Simulation summary

* tetragonal ZnGa$_{2}$SiN$_{4}$ (I$\bar{4}$2m), lattice fixed to that of ZnGa$_{2}$GeN$_{4}$: DFT (r2SCAN) static dielectric constant κ 10.4
* tetragonal NaLiRaSnSe$_{4}$ (I$\bar{4}$): DFT (PBEsol) static dielectric constant κ 10.8
* Li2ZnGeSe4 (I-42m): DFT (r2SCAN) static dielectric constant κ 8.3
* α-ZnP2 (P43212), -2.25% uniaxial strain along [001]: DFT (r2SCAN) static dielectric constant κ 9.9; vs expt.: unstrained ZnP2 (P21/c): static permittivity = 10.1 (along b)
* cubic KAg$_{3}$ZrSe$_{4}$ (P$\bar{4}$3m): GAM static dielectric constant κ 6.6
* tetragonal lanthanum vanadate (P4/nbm), under an applied pressure of 3 GPa: DFT (PBEsol) static dielectric constant κ 16.3
* tetragonal cadmium indium selenide (P$\bar{4}$2m): DFT (PBEsol) (remark: doubtful) static dielectric constant κ 11.6
* monoclinic Cd2MgPClI2 (Pm, No. 6), cell parameters taken from MgCd2AsClI2: DFT (PBEsol) static dielectric constant κ 8.5
* RbPtO6Br (P312), on the lattice of RbPtO6I: DFT (PBEsol) (remark: doubtful) static dielectric constant κ 12.2
* rhombohedral ordered MgSe$_{0.75}$Te$_{0.25}$ (R3m): DFT (PBEsol) static dielectric constant κ 7.6
* tetragonal YLuV$_{2}$O$_{8}$ (I$\bar{4}$): DFT (PBEsol) static dielectric constant κ 16.7
* GaB4As3PSb (P1), -1.6% uniaxial strain along [100]: DFT (r2SCAN) static dielectric constant κ 10.9